Calculated properties

Cs$_2$NaVO$_4$ (space group P2$_1$/m)
functional: r2SCAN+rVV10
average volume per atom: 19 Å³ per atom
observed: volume = 20.14 Å³/atom (diffraction)

ScNbO$_4$ (space group P4/nbm)
functional: r2SCAN
average volume per atom: 11 Å³ per atom